When chalcopyrite zinc silicon nitride is calculated with evGW0@PBEsol, the theoretical energy gap is 4.8 eV.
We ran PBEsol on tetragonal YTiPt in P4/nmm and found that its volume is 21 Å³/atom.
We ran r2SCAN on rhombohedral In4NP3 in R3m (+3% biaxial strain in (0001), no Poisson relaxation) (remark: without LO-TO splitting) and found that its ω_max(Γ) is 489 1/cm.
We ran PBEsol on fcc gold and found that its electronic density of states near the Fermi level (within about 0.2 eV) is 0.284 states/eV per atom, its mean magnitude of the group velocity on the Fermi surface is 13.37 10⁵ m/s, its direction-averaged Drude plasma frequency is 8.923 eV and its ρ_0λ averaged over transport directions is 8.373 10⁻¹⁶ Ω m². In the lab, Au (Fm-3m) shows a plasma energy of 8.6 eV (Drude model).
We ran r2SCAN+D3(BJ) on triclinic Mg2Ag2Ga2SeS5 in P1 and found that its volume is 22 Å³/atom.
When trigonal Al4N3P in P3m1 (at 9 gigapascals) is calculated with r2SCAN, the volume is 12 Å³/atom.
We ran BLYP on PBiO5 in C2/c and found that its theoretical energy gap is 1.2 eV.
We ran HSE06 on orthorhombic LaZr3 in Cmmm and found that its electronic density of states near the Fermi level (within about 0.2 eV) is 1.124 states/eV per atom and its mean magnitude of the group velocity on the Fermi surface is 4.206 10⁵ m/s.
When orthorhombic Ba2Mg2SeS3 in Pmm2 (under uniaxial strain of -1% in the [001] direction) is calculated with r2SCAN, the elastic strain energy is 0.665 meV per atom and the longitudinal stress in uniaxial tension (+) or compression (−) is -0.821 GPa.
We ran LDA on rhombohedral PtPbF6 in R-3 (fixed PdPbF6 cell) and found that its theoretical energy gap is 2.0 eV.
When monoclinic yttrium niobate is calculated with HSE06, the theoretical direct band gap is 5.378 eV. As measured, it has a band gap of 4.1 eV.
We ran HSE06 on rhombohedral CoAu3 in R-3m and found that its theoretical energy gap is 0.0 eV.
When orthorhombic InAlN2 in Pmc21 (under biaxial strain of -2.4% in the (010) plane) is calculated with r2SCAN, the elastic strain energy is 15.47 meV per atom and the half-trace of the in-plane stress tensor (compression negative) is -7.979 GPa.
When cubic Mg2PtCu in Fm-3m is calculated with rSCAN, the electronic density of states near the Fermi level (within about 0.2 eV) is 0.296 states/eV per atom and the mean magnitude of the group velocity on the Fermi surface is 10.78 10⁵ m/s.
We ran rMS-RPBEl on cubic ZrCu2Zn in Fm-3m and found that its volume is 15 Å³/atom. Experimentally, ZrCu2Zn (Fm-3m) has a volume of 14.75 Å³/atom (diffraction).
We ran LDA on trigonal NbV2SiC4 in P3m1 (remark: doubtful: it includes the strain energy of another functional's geometry) and found that its formation energy per atom is 0.1 eV/atom.
We ran PBEsol on trigonal PdZn2 in P-3m1 (remark: without LO-TO splitting) and found that its ω_max(Γ) is 203 1/cm.
We ran TM on tetragonal Nb2Cu in I4/mcm and found that its electronic density of states near the Fermi level (within about 0.2 eV) is 0.883 states/eV per atom.
When orthorhombic Al3P2As in Pmm2 is calculated with r2SCAN50, the theoretical direct band gap is 4.271 eV.
When monoclinic Ga4AlInN4SbP in Cm is calculated with r2SCAN+SOC, the volume is 15 Å³/atom.
When monoclinic CdZn3Hg2S5Se in Cm (under biaxial strain of +1.2% in the (001) plane) is calculated with PET-MAD-S 1.6+D3(BJ) (machine-learned potential), the elastic strain energy is 2.216 meV per atom and the half-trace of the in-plane stress tensor (compression negative) is 1.288 GPa.
When orthorhombic LaYPt2 in Amm2 is calculated with optB88-vdW (remark: without LO-TO splitting), the ω_max(Γ) is 150 1/cm.
We ran r2SCAN on MgCdSi2As4 in I-4 and found that its wavenumber of the lowest-lying optical phonon at the Brillouin zone centre (negative if imaginary) is 65.21 1/cm, its ⟨ε_∞⟩ is 9.935 and its orientationally averaged refractive index in the long-wavelength limit is 3.152.
We ran PBEsol on orthorhombic CdPb2S3 in Immm (under biaxial strain of +0.8% in the (001) plane) (remark: without LO-TO splitting) and found that its ω_max(Γ) is 233 1/cm.
We ran WC on In2SeS in P2/m (remark: doubtful: it includes the strain energy of another functional's geometry) and found that its formation energy per atom is -0.5 eV/atom.
We ran WC on LaLuCu2O2Se2 in P4mm and found that its m_e* is 0.20 m0.
We ran PBEsol on beta-silicon nitride (+1.5% biaxial strain in (0001), no Poisson relaxation) and found that its theoretical direct band gap is 4.420 eV. Experiment gives unstrained Si3N4 (Fd-3m) a band gap of 4.85 eV (powder, soft X-ray emission and absorption).
We ran TASK on tetragonal YAlOSe2 in P4/nmm (remark: doubtful) and found that its m_e* is 1.17 m0.
When orthorhombic Ni5Al3 in Cmmm (+2% biaxial strain in (100), no Poisson relaxation) is calculated with PET-OMat-S (machine-learned potential) (remark: without LO-TO splitting), the ω_max(Γ) is 370 1/cm.
We ran HISS on orthorhombic Ga2NSb in Pmc21 and found that its volume is 18 Å³/atom.
When rhombohedral ZnInF6 in R-3 (+1.8% shear deformation between [0001] and [1-100]) is calculated with r2SCAN, the avg. NN distance r_NN is 1.947 Å, the minimum first-shell distance around Zn is 1.923 Å and the largest Zn–ligand distance in the first coordination shell is 1.945 Å.
We ran HSE06+BSE on tetragonal hafnium titanate (HfTiO4) in P-421m and found that its E_B of the lowest-lying direct exciton is 0.649 eV and its refractive index at 589 nm including excitonic effects is 2.374. In the lab, HfTiO4 (orthorhombic, Pbcn) shows a refractive index of 2.08 (film, at 550 nm, as deposited, XPS Hf:Ti 0.48:0.52).